crystal & space group & system & lab value & method & remark & result \\
\hline
hexagonal thallous hexafluorophosphate & P6$_{3}$/mmc & - & TlPF6 (Pa-3): volume = 15.64 Å³/atom (diffraction) & r²SCAN+rVV10 & - & cell volume per atom 14.2 A^3/atom \\
hexagonal LiNbB$_{4}$ & P6/mmm & - & - & r²SCAN & - & cell volume per atom 9.3 A^3/atom \\
orthorhombic iron(IV) fluoride & Fdd2 & gap: HSE06, wavelength: 193, thickness: 500 & - & r²SCAN+U & - & calculated Kane energy at the minimum direct band gap 0.02 eV \\
orthorhombic Y$_{6}$MgNi$_{2}$ & Immm & - & - & r²SCAN & - & cell volume per atom 25.9 A^3/atom \\
orthorhombic BaSrPb & Pnma & - & - & r²SCAN & - & magnetic moment per atom 0.00 μ_B/atom \\
hexagonal Li$_{2}$Ag & P6/mmm & - & - & GGA-PBEsol & - & cell volume per atom 15.6 A^3/atom \\
tetragonal Lu$_{2}$Mg$_{2}$BeHfTi$_{2}$O$_{12}$ & I4$_{1}$/acd & - & - & HSE & - & calculated band gap E$_{g}$ 4.22 eV \\
orthorhombic beryllium silicon nitride & Pmc2$_{1}$ & - & - & HSE & - & calculated band gap E$_{g}$ 6.39 eV \\
chalcopyrite CdSiSb$_{2}$ & - & - & - & r²SCAN & - & magnetic moment per atom 0.00 μ_B/atom \\
orthorhombic MgSnAsP & I2$_{1}$2$_{1}$2$_{1}$ & - & - & HSEsol & - & calculated band gap E$_{g}$ 1.71 eV \\
rhombohedral MgTi$_{3}$Ta$_{2}$Mo$_{2}$C$_{8}$ & R$\bar{3}$m & - & - & r²SCAN & - & modulus of rigidity 188 GPa; modulus of elasticity in tension 458 GPa \\
trigonal Fe$_{4}$CoRh & P3m1 & - & - & r²SCAN & - & cell volume per atom 12.2 A^3/atom \\
HgCd3GeTe6 & C2 & - & - & r²SCAN & - & lattice contribution to the thermal conductivity along a at room temperature (Boltzmann transport, r2SCAN functional) 1.20 W m⁻¹ K⁻¹; κ$_{ph}$(300 K) parallel to b from the Peierls–Boltzmann equation at the r²SCAN level 0.82 W m⁻¹ K⁻¹; lattice thermal conductivity along the c axis at room temperature (BTE, r2SCAN) 1.21 W m⁻¹ K⁻¹; mean free path above which phonons carry half of the heat at room temperature (Boltzmann transport, r²SCAN) 87.2 nm; mean κ$_{lat}$ at room temperature with no phonon–isotope scattering (r2SCAN phonon BTE) 1.08 W m⁻¹ K⁻¹; Γ$_{4ph}$/Γ$_{total}$ of heat-carrying phonons at room temperature (r2SCAN, BTE) 19.5 % \\
hexagonal Sc$_{2}$PdB$_{3}$C$_{3}$Bi & P$\bar{6}$ & - & - & HSE & - & calculated minimum vertical gap between the valence and conduction bands 0.25 eV \\
rhombohedral FeMoO3 & R-3, rhombohedral & - & - & r²SCAN+U & without LO-TO splitting & highest optical phonon frequency at Γ 652 cm⁻¹ \\
hexagonal LaNb$_{3}$O$_{6}$ & P$\bar{6}$2m & - & - & r²SCAN & - & magnetic moment per atom 0.00 μ_B/atom \\